Simulation summary

1. Na₂Rh [Fm-3m, #225], pressure: 3 GPa: r2SCAN+SOC theoretical energy gap 0.00 eV
2. Ca₄PbTe₅ [I4/mmm, #139], pressure: 1 GPa: DFT (LDA) theoretical energy gap 1.30 eV
3. Sr2Se3 [I41md]: hybrid DFT (HSE06) theoretical energy gap 1.30 eV
4. Cd₃ZnS₂Te₂ [P3m1, #156], pressure: 3 GPa: LAK theoretical energy gap 0.80 eV
5. Y3ScHf4Ag4 [Cm]: HSEsol theoretical energy gap 0.00 eV
6. BaMoO₄ [Cmcm, #63]: GW (G0W0 from PBEsol) theoretical energy gap 6.51 eV [expt.: BaMoO4 (scheelite, I41/a): optical gap 4.3 eV (powder, solid-state synthesis at 900 C, crystallite size 154 nm, UV-Vis absorption)]
7. Mg₂SiGeP₄ [I-4, #82]: hybrid DFT (HSE06) theoretical energy gap 2.12 eV
8. CsNaCrCl₆ [P312, #149]: DFT (PBEsol) theoretical energy gap 0.00 eV
9. Sc2InAlN4 [R-3m], -1.5% biaxial strain in the (0001) plane: hybrid DFT (HSE06) theoretical energy gap 2.52 eV
10. calcite CaCO3 [R-3c], at 4 GPa: hybrid DFT (HSE06) theoretical energy gap 7.20 eV
11. hcp Co [P63/mmc]: HISS (remark: doubtful: it relaxed to a cell whose proportions differ from the given one's by over 8%) theoretical energy gap 0.00 eV [expt.: band gap 0 eV (a metal, no gap)]
12. macedonite (PbTiO₃), ε_biax = +1% in the (110) plane: TPSSh theoretical energy gap 2.63 eV